First-principles data

| formula | space group | functional | remark | formation energy from the elements [eV/atom] | observed |
|---|---|---|---|---|---|
| V$_2$ZrCo$_3$ | P4/mmm, No. 123 | HSE | doubtful: it includes the strain energy of another functional's geometry | -0.17 | - |
| Co2FeSi | Pm-3m | SevenNet-l3i5 (machine-learned potential) | - | -0.37 | Co2FeSi (Fm-3m): formation enthalpy = -154 kJ/mol (powder, 298 K, high-temperature direct synthesis calorimetry) |